formula, space group, expt., functional, unit-cell parameter a [Å], cell length c [Å]
hexagonal Pt3Zr5, "P6_3/mcm, hexagonal", "a = 8.182, c = 5.384 Å (hexagonal Mn5Si3-type, 300 K, powder XRD)", DFT-r2SCAN, 8.273, 5.371